compound, symmetry, system, functional, remark, result, experimental value
CoNiSi4, "R-3m, No. 166", +3% uniaxial strain along [0001], DFT (PBEsol), -, lattice constant a 3.741 Å; lattice constant c 19.03 Å; density 4.966 g/cm³; mean distance to the nearest neighbour 2.307 Å; shortest distance from Ni to its first shell of neighbours 2.326 Å; longest distance from Ni to its first shell of neighbours 2.387 Å, -
ordered MgS0.25Se0.75, "Pm, No. 6", -1.2% uniaxial strain along [001], DFT (PBEsol), -, lattice constant a 6.710 Å; lattice constant b 4.191 Å; lattice constant c 7.140 Å; density 3.028 g/cm³; mean distance to the nearest neighbour 2.506 Å; shortest distance from Se to its first shell of neighbours 2.548 Å, -
AuHO2, -, "nanosheet, -0.75% uniaxial strain along a shortest lattice vector", DFT (PBE), doubtful, lattice constant a 3.058 Å, -
Cr6RuIrN2, "P4/mmm, No. 123", +3% biaxial strain in the (001) plane, DFT (PBE), -, lattice constant a 3.922 Å; lattice constant c 7.494 Å; density 9.121 g/cm³; mean distance to the nearest neighbour 2.076 Å; shortest distance from Ir to its first shell of neighbours 2.713 Å; longest distance from Ir to its first shell of neighbours 2.774 Å, -
NiCu4, "C2/m, No. 12", +1.5% biaxial strain in the (001) plane, DFT (PBE), -, lattice constant a 8.576 Å; lattice constant b 2.589 Å; lattice constant c 6.240 Å; density 8.773 g/cm³; mean distance to the nearest neighbour 2.519 Å; shortest distance from Ni to its first shell of neighbours 2.513 Å, -
TaWS4, -, "sheet, +1.5% uniaxial strain in its plane, at right angles to a shortest lattice vector", DFT (PBEsol), -, lattice constant a 3.220 Å; lattice constant b 5.699 Å; mean distance to the nearest neighbour 2.420 Å; height between the outermost atoms 3.115 Å; shortest distance from W to its first shell of neighbours 2.413 Å; longest distance from W to its first shell of neighbours 2.420 Å, -
Fe3Co3Pb2C2, "Pmmm, No. 47", +1.5% biaxial strain in the (100) plane, DFT (PBEsol), -, lattice constant a 3.809 Å; lattice constant b 3.922 Å; lattice constant c 7.850 Å; density 11.08 g/cm³; mean distance to the nearest neighbour 2.091 Å; shortest distance from Fe to its first shell of neighbours 1.905 Å, -
TaVSe5, "I4mm, No. 107", -, DFT (PBE), -, lattice constant a 6.665 Å; lattice constant c 11.91 Å; density 3.933 g/cm³; mean distance to the nearest neighbour 2.375 Å; shortest distance from V to its first shell of neighbours 2.345 Å; longest distance from V to its first shell of neighbours 2.391 Å, -
Ta2Pt2SSe7, "Pm, No. 6", +1.5% biaxial strain in the (001) plane, PBE+D3(BJ), -, lattice constant a 6.129 Å; lattice constant b 3.603 Å; lattice constant c 11.37 Å; density 8.845 g/cm³; mean distance to the nearest neighbour 2.506 Å; shortest distance from Pt to its first shell of neighbours 2.399 Å, -
ordered GeTe0.5Se0.5, -, "nanosheet, +1% uniaxial strain along a shortest lattice vector", DFT (PBE), -, lattice constant a 4.147 Å; lattice constant b 4.345 Å; mean distance to the nearest neighbour 2.625 Å; height between the outermost atoms 2.825 Å; shortest distance from Se to its first shell of neighbours 2.526 Å; longest distance from Se to its first shell of neighbours 2.697 Å, -
cotunnite hafnium(IV) oxide, "Pnma, No. 62", at 3 GPa, DFT (PBE), -, lattice constant a 5.539 Å; lattice constant b 3.312 Å; lattice constant c 6.474 Å; density 11.77 g/cm³; mean distance to the nearest neighbour 2.139 Å; shortest distance from O to its first shell of neighbours 2.129 Å, HfO2 (phase not stated) at ambient pressure: density 10.108 g/cm³ (X-ray diffraction)
Ag2O3 (silver sesquioxide), "Fdd2, No. 43", -1% uniaxial strain along [001], DFT (PBEsol), -, lattice constant a 10.46 Å; lattice constant b 12.87 Å; lattice constant c 3.647 Å; density 7.136 g/cm³; mean distance to the nearest neighbour 1.978 Å; shortest distance from Ag to its first shell of neighbours 1.956 Å, "Ag2O3 (Fdd2): a = 10.49, b = 12.869, c = 3.664 Å (diffraction, on the paper's own axes); unstrained Ag2O3 (Fdd2): density 7.084 g/cm³"
ordered ZnSe0.5Te0.5, "P3m1, No. 156", -, r2SCAN meta-GGA, -, lattice constant a 4.161 Å; lattice constant c 20.51 Å; density 5.464 g/cm³; mean distance to the nearest neighbour 2.514 Å; shortest distance from Se to its first shell of neighbours 2.454 Å; longest distance from Se to its first shell of neighbours 2.517 Å, -
WNi, "P4/mmm, No. 123", -3.6% biaxial strain in the (001) plane, DFT (PBEsol), -, lattice constant a 2.556 Å; lattice constant c 3.864 Å; density 15.95 g/cm³; mean distance to the nearest neighbour 2.556 Å; shortest distance from W to its first shell of neighbours 2.556 Å; longest distance from W to its first shell of neighbours 2.646 Å, -
Ge2BiSbTe5, "Cm, No. 8", -, DFT (PBEsol), -, lattice constant a 13.47 Å; lattice constant b 6.046 Å; lattice constant c 9.481 Å; density 6.710 g/cm³; mean distance to the nearest neighbour 2.852 Å; β of the conventional cell 134.4 °, -
AgFeF4, "Cmmm, No. 65", -, DFT (PBEsol), -, lattice constant a 7.307 Å; lattice constant b 7.402 Å; lattice constant c 3.126 Å; density 4.709 g/cm³; mean distance to the nearest neighbour 2.008 Å; shortest distance from Fe to its first shell of neighbours 1.887 Å, -
ZrPt3Se5Te3, "P3m1, No. 156", -, PBE+D3(BJ), -, lattice constant a 3.864 Å; lattice constant c 21.12 Å; density 8.842 g/cm³; mean distance to the nearest neighbour 2.630 Å; shortest distance from Se to its first shell of neighbours 2.544 Å; longest distance from Se to its first shell of neighbours 2.724 Å, -
ordered InP0.5Sb0.5, "P3m1, No. 156", +1% biaxial strain in the (11-20) plane, DFT (PBEsol), -, lattice constant a 4.393 Å; lattice constant c 7.292 Å; density 5.258 g/cm³; mean distance to the nearest neighbour 2.632 Å; shortest distance from In to its first shell of neighbours 2.567 Å; longest distance from In to its first shell of neighbours 2.844 Å, -
Ni3Sb2PBr, "C2, No. 5", +2.25% uniaxial strain along [100], DFT (PBEsol), -, lattice constant a 11.32 Å; lattice constant b 7.756 Å; lattice constant c 7.901 Å; density 7.284 g/cm³; mean distance to the nearest neighbour 2.321 Å; shortest distance from Br to its first shell of neighbours 2.343 Å, -
GeSi2O6, "C2, No. 5", +2.4% biaxial strain in the (010) plane, DFT (PBE), -, lattice constant a 9.013 Å; lattice constant b 4.965 Å; lattice constant c 5.720 Å; density 2.917 g/cm³; mean distance to the nearest neighbour 1.658 Å; shortest distance from Si to its first shell of neighbours 1.639 Å, -
MgZn3O4, Cm, at 5 GPa, DFT (PBEsol), -, lattice constant a 11.66 Å; lattice constant b 3.223 Å; lattice constant c 5.548 Å; density 5.150 g/cm³; mean distance to the nearest neighbour 1.947 Å, -
AuAgHg2, "Pmm2, No. 25", -, DFT (PBEsol), -, lattice constant a 3.058 Å; lattice constant b 4.742 Å; lattice constant c 5.180 Å; density 15.61 g/cm³; mean distance to the nearest neighbour 2.932 Å; shortest distance from Ag to its first shell of neighbours 2.928 Å, -
GeSi6C6Sn, "R3m, No. 160", +2% uniaxial strain along [11-20], DFT (PBE), -, lattice constant a 3.232 Å; lattice constant c 57.84 Å; density 4.065 g/cm³; mean distance to the nearest neighbour 1.945 Å; shortest distance from Si to its first shell of neighbours 1.846 Å; longest distance from Si to its first shell of neighbours 1.979 Å, -
W4Mo, R-3m, +2% biaxial strain in the (0001) plane, DFT (PBEsol), -, lattice constant a 4.542 Å; lattice constant c 13.43 Å; density 17.27 g/cm³; mean distance to the nearest neighbour 2.684 Å; shortest distance from W to its first shell of neighbours 2.682 Å; longest distance from W to its first shell of neighbours 2.773 Å, -
WReO6, P4/mmm, -1.2% biaxial strain in the (001) plane, DFT (PBE), -, lattice constant a 3.754 Å; lattice constant c 7.616 Å; density 7.211 g/cm³; mean distance to the nearest neighbour 1.877 Å; longest distance from O to its first shell of neighbours 1.932 Å; strain normal to the (001) plane 0.185 %, -
AlTaO4 (aluminum orthotantalate), "C2/m, No. 12", +3% uniaxial strain along [010], DFT (PBE), -, lattice constant a 12.13 Å; lattice constant b 3.926 Å; lattice constant c 6.476 Å; density 6.131 g/cm³; mean distance to the nearest neighbour 1.881 Å; shortest distance from Al to its first shell of neighbours 1.830 Å, "AlTaO4 (C2/m): a = 12.135, b = 3.776, c = 6.449 Å (database entry for the structure in Z. Anorg. Allg. Chem. 596, on the paper's own axes); unstrained AlTaO4 (alumotantite, Pbcn): density 7.47 g/cm³"
δ′-niobium(III) nitride, -, -, DFT (PBEsol), -, lattice constant a 2.953 Å; lattice constant c 5.496 Å; density 8.557 g/cm³; mean distance to the nearest neighbour 2.189 Å, "a = 2.968, c = 5.549 Å (δ', anti-NiAs type, 298 K); NbN (δ, cubic, Fm-3m): density 8.3 g/cm³"
Sn3Se2Te, "P-3m1, No. 164", +0.75% biaxial strain in the (0001) plane, DFT (PBEsol), -, lattice constant a 4.311 Å; lattice constant c 10.38 Å; density 6.380 g/cm³; mean distance to the nearest neighbour 3.009 Å; shortest distance from Sn to its first shell of neighbours 2.986 Å; longest distance from Sn to its first shell of neighbours 3.123 Å, -
bismuth ruthenium oxide pyrochlore, -, -, DFT-LDA, -, lattice constant a 10.18 Å; density 9.228 g/cm³; mean distance to the nearest neighbour 2.031 Å; shortest distance from Bi to its first shell of neighbours 2.203 Å; longest distance from Bi to its first shell of neighbours 2.203 Å, "a = 10.293 Å (pyrochlore, powder, diffraction)"
Mn2Fe2PtNi3, "Amm2, No. 38", -0.5% uniaxial strain along [100], DFT (PBEsol), -, lattice constant a 2.616 Å; lattice constant b 14.01 Å; lattice constant c 5.150 Å; density 10.43 g/cm³; mean distance to the nearest neighbour 2.495 Å; shortest distance from Mn to its first shell of neighbours 2.485 Å, -
VTaSi2, "R-3m, No. 166", -, DFT (PBE), -, lattice constant a 3.582 Å; lattice constant c 17.15 Å; density 7.530 g/cm³; mean distance to the nearest neighbour 2.484 Å, -
BaCaTi2O6, "P4/mmm, No. 123", -, r2SCAN meta-GGA, -, lattice constant a 5.564 Å; lattice constant c 3.919 Å; density 5.052 g/cm³; mean distance to the nearest neighbour 2.123 Å, -